DFT results

HSE06 run on cubic perovskite PbSnO3, started as Pm-3m finished: calculated E_g^dir = 3.764 eV [experiment: PbSnO3 (Fd-3m): band gap = 2.8 eV (powder, UV-vis diffuse reflectance)]
HSE06 run on tetragonal SrPbTi2O6 (P4/mmm) finished: calculated E_g^dir = 3.373 eV
GLLB-SC run on fluorite-type SrCl2 (Fm-3m) finished: calculated E_g^dir = 9.524 eV [experiment: band gap = 7.5 eV]
PBE run on monoclinic GeSi13 (Cm), -1.5% biaxial strain in the (001) plane finished: calculated E_g^dir = 1.001 eV
r2SCAN run on rhombohedral Al5P3As2 (R3m) finished: calculated E_g^dir = 2.599 eV
LDA+SOC run on tetragonal SrSe2 (I4/mcm), on the lattice of SrS2 finished: calculated E_g^dir = 1.246 eV
PBE0@PBE run on hexagonal InTe (P-6m2) finished: calculated E_g^dir = 1.339 eV [experiment: InTe (I4/mcm): band gap = 0.22 eV (polycrystal, optical absorption)]
optB88-vdW run on rhombohedral Sr2NBr (R-3m) finished: calculated E_g^dir = 2.005 eV
HSE06 run on marcasite-type FeP2, +3% biaxial strain in the (001) plane finished: calculated E_g^dir = 1.852 eV
RPBE run on tetragonal KMgSb (P4/nmm), on the lattice of KMgBi finished: calculated E_g^dir = 1.053 eV
GW (G0W0@PBE) run on trigonal In4SeS3 (P3m1) finished: calculated E_g^dir = 1.293 eV
LAK run on Ba2ZrTiO6 (P4/mmm), -4.5% biaxial strain in the (001) plane finished: calculated E_g^dir = 2.642 eV
LDA run on FeTeSe (Pmn21), -1% biaxial strain in the (001) plane (remark: doubtful: the gap is so narrow that the bands may be crossed or inverted) finished: calculated E_g^dir = 0.478 eV
r2SCAN run on hexagonal diamond (C) finished: calculated E_g^dir = 5.241 eV [experiment: C (Fd-3m): smallest direct gap = 7.3 eV (ultraviolet reflectance with Kramers-Kronig analysis)]
rev-vdW-DF2 run on 2H-MoTe2 (P63/mmc) finished: calculated E_g^dir = 1.000 eV [experiment: smallest direct gap = 1.06 eV (spectroscopic ellipsometry)]
GW (G0W0@PBE) run on Ba2SnTiO6 (Fm-3m), at 5 GPa finished: calculated E_g^dir = 4.829 eV
RPBE run on orthorhombic Sc3AlN4 (Cmmm), +1.6% biaxial strain in the (001) plane finished: calculated E_g^dir = 0.380 eV
HSE06 run on trigonal Mg4TiSiO8 (P3m1) finished: calculated E_g^dir = 6.312 eV
HSE06 run on AlB3As4 (P-43m) finished: calculated E_g^dir = 1.589 eV
LDA run on GaB2As2Sb (P3m1) finished: calculated E_g^dir = 0.185 eV
LAK run on α-Li2O, +1% biaxial strain in the (111) plane finished: calculated E_g^dir = 6.511 eV
HSE06@PBE run on trigonal Cd7ZnTe8 (P3m1) finished: calculated E_g^dir = 1.462 eV
PBEsol run on orthorhombic Zr3TiO8 (C222) finished: calculated E_g^dir = 2.954 eV
PBEsol run on rhombohedral InAl4Sb5 (R3m) finished: calculated E_g^dir = 0.831 eV